Calculated properties

Calculations on Al2 Rh1 Ru3 Ti2 (P4/mmm) ((001) in-plane biaxial strain of -1%) with DFT-PBEsol yield a density of states within about 0.2 eV of the Fermi level of 0.331 states/eV per atom, an energy relative to the unstrained cell of 4.372 meV/atom and a mean in-plane stress, positive in tension of -4.492 GPa.

With DFT-PBE, we obtain for Al1 O3 Sc1 (P3m1) (remark: doubtful) a hole mass (harmonic mean over directions) of 3.193 m_e.

Calculations on ScIn3N4 (Pm-3m) (+2.4% uniaxial strain along [111]) with DFT (LDA) yield a computed band gap of 0.00 eV.

Calculations on a two-dimensional (2D) nanosheet of Pt3 S2 Se6 Sn1 (uniaxially strained by -1.6% along a shortest lattice vector) with RPBE yield an ionization potential of 5.22 eV.

With PBE0@PBE, we obtain for W2MoO9 (Cmmm) (+2% uniaxial strain along [100]) a computed smallest direct gap of 3.056 eV.

With DFT-PBE, we obtain for Co3 Fe1 Mn1 Ni3 (P-4m2) ((001) in-plane biaxial strain of +1%) a density of states within about 0.2 eV of the Fermi level of 1.084 states/eV per atom, a spin polarisation near the Fermi level of -24.01 %, a largest spin moment on one atom of 2.927 μB, an energy relative to the unstrained cell of 1.288 meV/atom and a mean in-plane stress, positive in tension of 1.767 GPa.

With DFT-PBEsol, we obtain for Mg2 Na4 S3 Se1 (Fmm2) (ε_[010] = +3%, uniaxial) (remark: without LO-TO splitting) a top optical phonon of 324 cm⁻¹.

Calculations on YScInN3 (Imm2) with PET-OMat-S (machine-learned potential) yield a lowest optical phonon at the zone centre (negative if imaginary) of 116.4 cm⁻¹.

Calculations on Te2SeO9 (P-3m1) with LAK (remark: doubtful) yield a density of states within about 0.4 eV of the Fermi level of 0.301 states/eV per atom.

Calculations on antifluorite Li2Se with DFT-PBE (remark: without LO-TO splitting) yield a top optical phonon of 339 cm⁻¹.

With revPBE, we obtain for Ca1 O6 Ta2 (P42/mnm) ((100) in-plane biaxial strain of +0.8%) a computed band gap of 2.54 eV. In the lab, unstrained Ca1 O6 Ta2 (phase not stated) shows a band gap of 4.0 eV.

With DFT-PBE, we obtain for alpha-PbO2-type GeO2 a static permittivity of 15.3. Measurements on GeO2 (phase not stated) find a static permittivity of 7.44 (in the basal plane, 298 K, infrared).

With DFT-PBE, we obtain for Cd2 Se1 Te1 (R3m) ((0001) in-plane biaxial strain of -1.5%) a lattice constant a of 4.468 Å, a lattice constant c of 44.92 Å, a density of 5.534 g/cm³, a mean distance to the nearest neighbour of 2.734 Å, a shortest distance from Cd to its first shell of neighbours of 2.676 Å and a longest distance from Cd to its first shell of neighbours of 2.857 Å.

With GFN1-xTB (tight binding), we obtain for Al4 As3 Sb1 (Pmm2) a volume of 22.5 Å³ per atom.

Calculations on Al3 Ga3 N4 P2 (Cm) ((001) in-plane biaxial strain of -2.4%) with PET-MAD-S 1.6 (machine-learned potential) yield an energy relative to the unstrained cell of 12.32 meV/atom and a mean in-plane stress, positive in tension of -6.251 GPa.

Calculations on Ge1 Mn3 (Pm-3m) (cell parameters taken from Ni3Ge) with DFT-PBEsol yield a mean distance to the nearest neighbour of 2.493 Å and a mean distance from the Mn site to its 12 nearest neighbours of 2.493 Å.

With DFT-PBEsol, we obtain for Mg3 Se1 Te2 (P-3m1) a mean electron mass of 0.23 electron masses.

Calculations on Ag1 Au5 (P2/m) with PET-OMAD-S (machine-learned potential) yield a volume of 16.9 Å³ per atom.

Calculations on Ge2 Se3 Sn1 (P3m1) with SevenNet-l3i5 (machine-learned potential) (remark: without LO-TO splitting) yield a top optical phonon of 198 cm⁻¹.

Calculations on CdZnTe2 (R3m) (+3.38% shear strain between [1-100] and [11-20]) with revPBE+D3(BJ) yield a mean electron mass of 0.08 electron masses.

With DFT-PBE, we obtain for zinc-blende GaAs (F-43m) (-1% biaxial strain in the (001) plane) an energy relative to the unstrained cell of 1.650 meV/atom and a mean in-plane stress, positive in tension of -1.098 GPa.

Calculations on double perovskite Sr2NiMoO6 (I4/m) with DFT-r2SCAN (remark: not the ground state) yield a largest spin moment on one atom of 1.658 μB. Experimentally, it has an ordered moment of 1.88 μB (for Ni, 20 K, neutron powder diffraction).

With DFT-PBEsol, we obtain for Co2 Fe3 Pd1 (P4/mmm) (cell parameters taken from Fe3Co2Ni) a net moment of 2.04 μB per atom.

Calculations on F1 In1 O1 (Fddd) (shear strain of +2.25% between the [100] and [010] directions) with DFT-PBEsol yield an energy relative to the unstrained cell of 1.425 meV/atom and a shear stress of 1.616 GPa.

Calculations on Co6 Li1 P4 (P-6m2) ((10-10) in-plane biaxial strain of +4.5%) with DFT-PBE yield a lattice constant c of 3.480 Å, a density of 6.166 g/cm³, a mean distance to the nearest neighbour of 2.259 Å, a shortest distance from P to its first shell of neighbours of 2.155 Å, a longest distance from P to its first shell of neighbours of 2.400 Å and a strain normal to the (10-10) plane of -2.982 %.

Calculations on Bi4Se3Te3 (Pm) with PBE+D3(BJ) yield a volume of 30.5 Å³ per atom.

Calculations on LiBiCl6 (R-3) (-1% uniaxial strain along [0001]) with DFT-PBEsol yield an energy relative to the unstrained cell of 0.267 meV/atom and a uniaxial stress, positive in tension of -0.273 GPa.

With DFT-PBEsol, we obtain for C2 Hf1 Ti1 (Pmmn) an energy of formation of -0.93 eV per atom.

Calculations on AlBNAs (P3m1) with DFT-PBEsol yield a volume of 12.4 Å³ per atom.

Calculations on Al4 S1 Se3 (P3m1) with PBE+D3(BJ) (remark: without LO-TO splitting) yield a top optical phonon of 471 cm⁻¹.

With DFT-PBEsol, we obtain for Co2Cu (P-3m1) (+2% biaxial strain in the (0001) plane) a density of states within about 0.2 eV of the Fermi level of 0.750 states/eV per atom, a mean Fermi velocity of 3.680 10⁵ m/s, a spin polarisation near the Fermi level of -56.11 %, a largest spin moment on one atom of 1.604 μB and a mean in-plane stress, positive in tension of 8.198 GPa.

Calculations on Eu2 In1 Zn2 (P4/mbm) with PBE+U yield an energy of formation of -0.29 eV per atom.